First-principles data

Task: estimate the r2SCAN meta-GGA result for ordered CaIn0.8Al0.2 in No. 123.
Answer: bulk modulus 38 GPa

Task: estimate the OFR2 result for AlB2N2Sb in No. 156 (on the lattice of AlB2N2As).
Answer: reflectivity R(λ = 589 nm) 16.89 %, 589 nm refractive index 1.695, imaginary refractive index (589 nm) 0.946, 193 nm refractive index 2.859 and imaginary refractive index (193 nm) 1.286

Measurements on Hf3Rh5 (Pbam) find a volume of 15.90 Å³/atom (diffraction).
Q: What does DFT (PBEsol) give for Hf3Rh5 in No. 55?
A: The average volume per atom is 15.8 Å³/atom.

In the lab, BiTe (Fm-3m) shows a = 6.47 Å (halite, 298 K). In the lab, BiTe (tsumoite, P-3m1) shows a density of 8.16 g/cm³ (natural mineral, directly measured).
Q: What does r2SCAN meta-GGA give for BiTe (bismuth monotelluride) in No. 225?
A: The a-axis lattice constant is 6.468 Å, the ρ is 8.261 g/cm^3, the average nearest-neighbor distance ⟨dNN⟩ is 3.234 Å and the smallest separation between any bismuth atom and another atom is 3.234 Å.

Q: What does r2SCAN+D3(BJ)-ATM give for V5RuGe2 in No. 115?
A: The average volume per atom is 13.1 Å³/atom.

Measurements on unstrained Al4SiC4 (hexagonal, P63mc) find a density of 3.03 g/cm³. Measurements on unstrained Al4SiC4 (8H, P63mc) find a = 3.277, c = 21.676 Å (X-ray diffraction).
Q: What does HSE06 hybrid DFT give for hexagonal Al4SiC4 (+1% uniaxial strain along [0001])?
A: The a-axis lattice constant is 3.266 Å, the c-axis lattice parameter is 21.89 Å, the ρ is 3.023 g/cm^3, the average nearest-neighbor distance ⟨dNN⟩ is 1.943 Å, the shortest Al nearest-neighbour distance is 1.915 Å and the maximum distance from Al to its first-shell neighbors is 2.203 Å.

Q: What does MS-PBEl give for RuNi2Al3 in No. 164 (+1.5% biaxial strain in the (11-20) plane, other dimensions held)?
A: The electronic density of states near the Fermi level (within about 0.2 eV) is 0.524 states/eV per atom.

Q: What does SevenNet-l3i5 (machine-learned potential) give for Ga2Al5Sb7 in R3m (+1% biaxial strain in the (0001) plane)?
A: The average volume per atom is 30.5 Å³/atom.

Q: What does DFT (PBEsol) give for Sn3Mg2Se2Te3 in No. 71 (-1.5% biaxial strain in the (001) plane) (remark: doubtful: the gap is so narrow that the bands may be crossed or inverted)?
A: The calculated lowest direct bandgap is 0.377 eV.

Q: What does N12 give for ordered Zr0.5Ti0.5PtSi in No. 115?
A: The ΔEf is -0.93 eV atom⁻¹.

Task: estimate the MACE-MPA-0 (machine-learned potential) result for Hf4Mn in No. 87.
Answer: average volume per atom 19.5 Å³/atom

Q: What does HSE06 hybrid DFT give for Ag4Au4Al in No. 8 (-1% biaxial strain in the (001) plane)?
A: The electronic density of states near the Fermi level (within about 0.2 eV) is 0.243 states/eV per atom, the elastic strain energy is 1.175 meV per atom and the mean biaxial stress (tension positive) is -0.864 GPa.

In experiments on Na2H4BO4Cl (P4/nmm), the refractive index is 1.519 (at 589 nm, in the basal plane).
Task: estimate the DFT (PBEsol) result for teepleite (Na2H4BO4Cl).
Answer: softest optical mode frequency at q = 0 (negative if unstable) 113.5 cm-1, mean electronic dielectric constant ε∞ 2.453, isotropically averaged refractive index n(λ → ∞) 1.566 and birefringence Δn (ne − no) -0.029

Task: estimate the MACE-MPA-0 (machine-learned potential) result for MnPd6Au2 in No. 12.
Answer: average volume per atom 16.0 Å³/atom

Task: estimate the MACE-MPA-0 (machine-learned potential) result for WMnFeGa in No. 93.
Answer: polycrystalline shear modulus in the Voigt-Reuss-Hill approximation 75.82 GPa, Young's modulus E in the Hill approximation 198.1 GPa, highest Γ-point phonon frequency of the simulation cell 238.5 cm-1, energy relative to the ordered F-43m structure 29.04 meV per atom, ν (Hill average) 0.306 and longitudinal sound speed in the polycrystalline material 4.846 km/s

Q: What does PBEsol+DMFT give for Mn2CoMg in F-43m (on the lattice of Mn2CoAl)?
A: The largest lasting magnetic moment of any d shell in the paramagnetic regime is 1.878 μB, the largest equal-time local magnetic moment of any d shell is 2.605 μB and the m*/m_band is 3.311.

As measured, SeO2 (P42/mbc) has a refractive index of 1.76 (at 589 nm).
Q: What does HSE06+BSE give for SeO2 in P1?
A: The binding energy of the first direct exciton is 0.988 eV, the optical gap (lowest bright exciton) is 3.800 eV and the 589 nm refractive index with excitonic contributions included is 2.167.

Task: estimate the LDA (VWN) result for TiCo in No. 221 (-3.6% uniaxial strain along [111], other dimensions held) (remark: doubtful).
Answer: magnetic moment 0.00 μB/atom

Task: estimate the r2SCAN meta-GGA result for ordered Na0.75Li0.25BC in No. 187.
Answer: calculated energy band gap 0.29 eV

Task: estimate the DFT (PBEsol) result for FePd3Ni4 in I4/mmm.
Answer: electronic density of states near the Fermi level (within about 0.2 eV) 0.994 states/eV per atom, degree of spin polarisation around EF -61.35 %, largest on-site spin moment 2.968 μB, E_MCA (positive: easy axis, negative: easy plane) -0.031 meV per atom, Ku -0.406 MJ/m³ and M_orb for the most magnetic atomic species 0.053 μB

Task: estimate the MACE-MPA-0 (machine-learned potential) result for Ba2CuO2Cl2 in No. 139.
Answer: elastic tensor component C44 17.55 GPa, ν (Hill average) 0.243, longitudinal sound speed in the polycrystalline material 3.710 km/s, vt (polycrystal) 2.162 km/s and Debye temperature (elastic) 256.1 K

Task: estimate the WC result for TiAl7 in No. 225 (+2% biaxial strain in the (001) plane).
Answer: average volume per atom 16.3 Å³/atom

Q: What does DFT (PBEsol) give for W3Sn in No. 223?
A: The electronic density of states near the Fermi level (within about 0.2 eV) is 0.489 states/eV per atom, the polycrystalline shear modulus in the Voigt-Reuss-Hill approximation is 117.0 GPa, the Young's modulus E in the Hill approximation is 305.7 GPa, the elastic tensor component C11 is 488.6 GPa, the elastic tensor component C12 is 150.3 GPa and the elastic tensor component C44 is 91.11 GPa.

Task: estimate the r2SCAN meta-GGA result for Pt2Al3 in No. 194 (at 6 GPa).
Answer: average volume per atom 16.3 Å³/atom